Computed values

monoclinic O6PbSnSr2 (C2/m, monoclinic), +4.5% isotropic strain within the (001) plane | DFT (PBE) | calculated E_g: 0.6 eV
orthorhombic selenium (Pmma, orthorhombic), -0.75% isotropic strain within the (010) plane | DFT (PBEsol) | maximum distance from Se to its first-shell neighbors: 2.959 Å | lattice strain perpendicular to the (010) planes: 0.241 %
tetragonal GaInN2 (P-4m2, tetragonal), ε_[100] = +1%, uniaxial | HSE06@PBE | calculated E_g: 1.1 eV [measured: In0.5Ga0.5N (alloy, wurtzite, P63mc): band gap 1.75 eV (film, 295 K, optical absorption)]
orthorhombic Cu6GaSn (Pmm2, orthorhombic) | DFT (PBEsol) | cell parameter a: 4.240 Å | unit-cell parameter b: 5.339 Å | lattice constant c: 4.577 Å | calculated density: 9.129 g/cm³ | mean nearest-neighbor separation: 2.566 Å
GaAl2P3 (P3m1), on the lattice of GaAl2As3 | r2SCANh | calculated smallest valence-to-conduction band gap at the same k-point: 2.223 eV
tetragonal CdO2Sn (P4mm, tetragonal), in the PbSnO2 lattice | DFT (LDA) | elastic stiffness coefficient c11: 42.86 GPa | elastic stiffness coefficient c12: 58.34 GPa | elastic stiffness coefficient c13: -1.26 GPa | elastic stiffness coefficient c33: 14.48 GPa | elastic stiffness coefficient c44: -26.33 GPa
rhombohedral AlLuO6Sc2 (R3, rhombohedral) | SevenNet-0 (machine-learned potential) | ΔE_f: -3.4 eV per atom
orthorhombic HInO2 (Pmn2_1, orthorhombic), -3.6% isotropic strain within the (001) plane | DFT (PBEsol) | calculated E_g: 1.8 eV [measured: HInO2 (Pmn21): optical gap 3.7 eV (at an unstated temperature, by diffuse reflectance, on a powder)]
rhombohedral SnZn5 (R32, rhombohedral) | DFT (PBE) | ΔE_f: 0.1 eV per atom
cubic BaO6PbTi2 (Fm-3m, cubic) | PET-MAD-S 1.6 (machine-learned potential) | atomic volume: 12 Å^3/atom
trigonal PtSe2Te2Ti (P-3m1, trigonal), at p = 1 GPa | DFT (PBEsol) | net magnetic moment μ: 0.0 Bohr magnetons per atom
hexagonal Al2GaInO6 (P-6m2, hexagonal), in the Sc2InGaO6 lattice | hybrid DFT (HSE06) | calculated smallest valence-to-conduction band gap at the same k-point: 2.774 eV
orthorhombic tantalum(V) nitride (Imm2, orthorhombic) | DFT (PBEsol) | calculated E_g: 1.3 eV
orthorhombic GeSi (Pmma, orthorhombic), +2.4% biaxial strain in (100), no Poisson relaxation | PW91 | lowest optical phonon frequency at Γ (imaginary shown as negative): 104.3 1/cm
trigonal molybdenum sulfide selenide (P-3m1, trigonal), -1.6% isotropic strain within the (0001) plane | r2SCAN+D3(BJ) | lattice strain perpendicular to the (0001) planes: 0.680 %
hexagonal tungsten dinitride (P-6m2, hexagonal), uniaxial strain ∥ [1-100]: +2%, transverse dimensions constant | optB88-vdW | energy relative to the unstrained structure: 6.722 meV per atom | stress along the uniaxial loading direction (positive for tension): 10.92 GPa
W2MoSnS8 (P-6m2) | DFT (LDA) | N(E) within ~0.4 eV of E_F: 0.099 states/eV per atom
In2NiF4 (I4/mmm) | hybrid DFT (HSE06) (remark: not the ground state) | max. atomic spin moment m_s: 1.757 Bohr magnetons
Pt2Mo-type Ni2V, ε_[100] = +1%, uniaxial | MEAM (force field) (remark: doubtful: it relaxed to a cell whose proportions differ from the given one's by over 8%; without LO-TO splitting) | top zone-centre optical mode: 401 1/cm
tetragonal C2La3Sc3Tl2 (P-4m2, tetragonal) | DFT (PBE) (remark: doubtful: it includes the strain energy of another functional's geometry) | ΔE_f: -0.3 eV per atom
monoclinic AsSb3Se2Te4 (Pm, monoclinic) | HSE06@PBE | calculated E_g: 0.4 eV
GeBi2Te4, sheet, +1% biaxial strain in its plane | PET-OMat-S (machine-learned potential) | energy relative to the unstrained structure: 1.060 meV per atom | average in-plane stress σ_2D (+ tensile, − compressive): 0.724 N/m
hunchunite (Au2Pb) | PET-MAD-S 1.6 (machine-learned potential) | speed of sound (longitudinal, polycrystalline): 2.615 km/s | polycrystalline shear wave velocity: 0.896 km/s | Debye characteristic temperature from elastic data: 108.5 K [measured: Au2Pb (low-temperature primitive orthorhombic, Pbcn): Debye temperature 133 K (calorimetric, low-temperature heat capacity)]
rhombohedral CdHgSSe (R3m, rhombohedral), -4.5% biaxial strain in (0001), no Poisson relaxation | Stillinger-Weber (force field) | energy relative to the unstrained structure: 50.59 meV per atom | mean biaxial stress (tension positive): -7.309 GPa
magnesium iodide, ultrathin sheet, in-plane uniaxial ε = -1.6%, ⊥ shortest lattice translation | DFT (PBEsol) (remark: without LO-TO splitting) | top zone-centre optical mode: 295 1/cm
alpha-cesium lead tribromide | DFT (PBEsol) | average electron effective mass: 0.19 mₑ
gallium(II) telluride, ultrathin sheet, in-plane uniaxial ε = +4%, ⊥ shortest lattice translation | DFT (r2SCAN) | harmonic mean of the directional hole effective masses: 0.358 mₑ
tetragonal scandium tantalate (P-4m2, tetragonal), at p = 6 GPa | DFT (PBEsol) | ΔV/V: -2.847 %
trigonal Bi2GaY (P3m1, trigonal) | MACE-MPA-0 (machine-learned potential) | atomic volume: 38 Å^3/atom
orthorhombic CoFeMnNi (Pmm2, orthorhombic), +1.6% biaxial strain in (001), no Poisson relaxation | r2SCAN+rVV10 | N(E) within ~0.2 eV of E_F: 0.744 states/eV per atom | mean magnitude of the group velocity on the Fermi surface: 3.341 10⁵ m/s | near-E_F spin polarization: -56.61 % | max. atomic spin moment m_s: 3.309 Bohr magnetons
trigonal C2GeSi3 (P3m1, trigonal) | DFT (PBEsol) (remark: doubtful: it includes the strain energy of another functional's geometry) | ΔE_f: 0.0 eV per atom
rock-salt niobium mononitride | PET-OMat-S (machine-learned potential) | bulk modulus B: 269 GPa [measured: bulk modulus 348 GPa]